Simulation summary

1. Fe₆Ga₂Al (1 0 0) [C2/m, #12], 7.9 Å film: r2SCAN+rVV10 (remark: doubtful: the cells may differ in a second way, such as a distortion that only some of them made, so their differences needn't come from the stated change) electron work function 3.86 eV
2. Mg₂PbSiP₄ [I4̄, #82]: DFT (r2SCAN) polycrystalline shear wave velocity 2.934 km s⁻¹, Θ_D (elastic) 340.6 K
3. ZnInNO (1 0 0) [Pca2₁, #29], 5.9 Å film: hybrid DFT (HSE06) surface energy 0.98 J m⁻²
4. Pd₂ZnIn [Fm3̄m, #225]: MACE-MPA-0 (machine-learned potential) formation energy per atom -0.52 eV atom⁻¹
5. K₂HOBr (1 0 0) [P2₁/m, #11], 12.6 Å film: DFT (r2SCAN) ionization potential (IP) 4.70 eV
6. V₃W₅ (1 1 0) [P4/mmm, #123], 8.7 Å film: HISS (remark: doubtful) D(E) averaged from about 0.2 eV below to about 0.2 eV above E_F 0.530 states/eV per atom
7. scheelite-type ScVO4 [I41/a], (001) surface, 13.2 Å film: hybrid DFT (HSE06) surface energy 0.52 J m⁻²
8. Cd4HgSeTe4 [Cm]: DFT (PBEsol) (remark: doubtful: it relaxed to a cell whose proportions differ from the given one's by over 8%) formation energy per atom -0.36 eV atom⁻¹
9. WCo₃Al₂ (1 1 0) [P4/mmm, #123], 3.9 Å film: hybrid DFT (HSE06) total magnetic moment per atom 0.51 μB/atom
10. CaMgNi₂In₄ (0 1 0) [Amm2, #38], 6.3 Å film: hybrid DFT (HSE06) calculated band gap 0.00 eV
11. MgHf4InN2 [P-6m2], neutral N vacancy, 32-atom cell, from the pure elements: hybrid DFT (HSE06) (remark: doubtful: it includes the strain energy of another functional's geometry) E_form 4.19 eV
12. NbW (0 1 0) [Amm2, #38], 9.6 Å film: PET-OMAD-S (machine-learned potential) surface energy 3.28 J m⁻²
13. Tl₂O [R3̄m, #166], neutral Cu interstitial (Cuᵢ), 24-atom cell, O-rich: optB86b-vdW (remark: doubtful: it includes the strain energy of another functional's geometry) E_form 0.99 eV
14. VWMoRu (1 1 0) [F4̄3m, #216], 8.7 Å film: r2SCAN+SOC D(E) averaged from about 0.2 eV below to about 0.2 eV above E_F 0.855 states/eV per atom
15. MoPd₁₂ (0 0 1) [Im3̄, #204], 11.0 Å film: PET-OMat-S (machine-learned potential) surface energy 1.56 J m⁻²
16. Zr2VCo3 [R-3m], neutral V-on-Zr antisite, 24-atom cell: DFT (PBEsol) D(E) averaged from about 0.4 eV below to about 0.4 eV above E_F 1.062 states/eV per atom, spin polarization near the Fermi level 2.76 %, net spin magnetic moment per cell 1.85 μB, largest atomic spin magnetic moment 1.207 μB
17. SmRh₂Ge₂ (1 0 0) [I4/mmm, #139], 4.1 Å film: PBEsol+DMFT maximum PM-phase persistent d-shell moment 0.041 μB, largest unscreened (instantaneous) d-shell local moment 1.164 μB, effective mass enhancement 1.046
18. Ba₄Sr₃Ca₂ (1 0 0) [C2/m, #12], 9.0 Å film: vdW-DF3-opt2 D(E) averaged from about 0.2 eV below to about 0.2 eV above E_F 2.329 states/eV per atom
19. Ni₂Cu₇ (101̄0) [P3̄1m, #162], 15.0 Å film: hybrid DFT (HSE06) D(E) averaged from about 0.2 eV below to about 0.2 eV above E_F 0.302 states/eV per atom
20. wolframite InTaO4 [P2/c], Ir substituting for Ta, 1 in 4: TPSS (remark: doubtful: it includes the strain energy of another functional's geometry) energy of substitution 8.77 eV
21. TaW2MoAs6 [Cm], neutral Ta-on-As antisite (next to 1 As, 1 Mo, 2 Ta and 1 W), 30-atom cell, from the pure elements: hybrid DFT (HSE06) (remark: doubtful: it includes the strain energy of another functional's geometry) E_form 1.86 eV
22. In₂SbSe [P4/mmm, #123], Pb at the In position (Pb_{In}) (next to 2 Sb and 4 Se), 1 in 16: r2SCAN+SOC (remark: doubtful: it includes the strain energy of another functional's geometry) energy of substitution 0.18 eV
23. Ba₃Ru₂O₇ [I4/mmm, #139]: GAM D(E) averaged from about 0.4 eV below to about 0.4 eV above E_F 0.327 states/eV per atom, spin polarization near the Fermi level -50.41 %, largest atomic spin magnetic moment 1.650 μB
24. Zn4SeTe3 [Pmm2]: optPBE-vdW calculated maximum bandgap in the neighbourhood of the Fermi energy 0.982 eV, calculated HOMO-LUMO energy gap ΔE_HL 0.982 eV
25. IrPd₃As₈ [R3̄, #148]: HISS D(E) averaged from about 0.4 eV below to about 0.4 eV above E_F 0.262 states/eV per atom
26. wolframite-type ScTaO₄, Pt at the Sc position (Pt_{Sc}), 25% Pt: DFT (r2SCAN) net spin magnetic moment per cell 1 μB, largest atomic spin magnetic moment 0.566 μB
27. MgLaSc₂Pd₄ [R3̄m, #166]: PET-OMAD-S (machine-learned potential) formation energy per atom -0.79 eV atom⁻¹
28. AuCu [I41/amd]: DFT (PBEsol) volume per atom 14.3 Å^3/atom; vs lab value: AuCu (P4/mmm): volume = 14.39 Å³/atom (diffraction)
29. Cu₂HgGeS₂Se₂ [Fmm2, #42]: r2SCAN+D3(BJ)-ATM (remark: doubtful: the gap is so narrow that the bands may be inverted) hole effective mass (harmonic mean over directions) 0.607 mₑ
30. Rh₇Co [Fm3̄m, #225]: HSE12s (remark: not the ground state) D(E) averaged from about 0.4 eV below to about 0.4 eV above E_F 0.708 states/eV per atom, spin polarization near the Fermi level -0.72 %, largest atomic spin magnetic moment 2.664 μB
31. In₇Sn₅ [Pmm2, #25], Al at the Sn position (Al_{Sn}) (next to 6 In and 6 Sn), 6.67% Al: mBEEF D(E) averaged from about 0.4 eV below to about 0.4 eV above E_F 0.459 states/eV per atom
32. KNa₂NiO₂ [I4/mmm, #139], Fe at the Ni position (Fe_{Ni}), 1 in 5: hybrid DFT (HSE06) net spin magnetic moment per cell 7 μB, largest atomic spin magnetic moment 2.716 μB